We ran LDA on fluorite-type CoSi2 (Fm-3m) (-0.5% biaxial strain in the (111) plane) and found that its volume is 12.2 Å³/atom. Measurements on unstrained CoSi2 (Fm-3m) find a volume of 12.87 Å³/atom (diffraction).